Simulation summary

1. Zn2Ga (I4/mmm): HSEsol average DOS within approximately ±0.4 eV of the Fermi level 0.211 states/eV per atom
2. Ti4IrCu (P4/mmm), (1 1 0)-oriented surface, film thickness 6.4 Å: r2SCAN+SOC work function Φ 4.02 eV
3. CsO4I (I4_1/amd): r²SCAN me* 0.68 m_0
4. Ag4Al3 (I4mm), aluminum-site tin (SnAl) (site 3 of 3), site fraction 1/15: r²SCAN lattice constant a 2.872 angstrom, c 28.69 angstrom, average distance from the impurity site to the 12 nearest atoms 2.957 angstrom, per-atom volume change ΔV/V0 1.673 %
5. Hf3Pd2NiGaAl2, (010) film, about 12 Å thick ({10-10} on the underlying hexagonal axes), with Cu for the outermost Pd: GGA-PBEsol average DOS within approximately ±0.2 eV of the Fermi level 0.645 states/eV per atom
6. AlB2-type ZrB2 (P6/mmm), zirconium-site zinc (ZnZr), site fraction 1/8: r²SCAN lattice constant a 3.142 angstrom, c 3.577 angstrom, average distance from the impurity site to the 12 nearest atoms 2.545 angstrom, per-atom volume change ΔV/V0 -0.917 %
7. Ta2Ir2AlSb (I-42d): PET-MAD-S 1.6 (machine-learned potential) lowest optical phonon frequency at Γ (imaginary shown as negative) 100.5 cm^-1
8. Cs2LiAlCl6 (P-3m1), aluminum-site tin (SnAl), doped with 16.7% tin: r2SCAN50 (remark: doubtful) computed width of the largest electronic gap close to EF 3.538 eV
9. Ta5W2 (R-3m), neutral W vacancy, 28-atom cell, W-rich: r2SCAN+SOC (remark: doubtful: it includes the strain energy of another functional's geometry) formation energy E_f 3.30 eV
10. Ta6Cr5Mn (Immm), (0 0 1)-oriented surface, film thickness 19.4 Å: r²SCAN work function Φ 4.78 eV
11. CaAl4 (I4/mmm), (1 0 0)-oriented surface, film thickness 8.6 Å: HSE06 (remark: doubtful) average DOS within approximately ±0.2 eV of the Fermi level 0.319 states/eV per atom
12. KV3O8 (P2_1/m): AK13 computed width of the largest electronic gap close to EF 2.305 eV, computed energy gap between occupied and unoccupied states 2.305 eV; vs observed: band gap = 1.91 eV (powder, diffuse reflectance)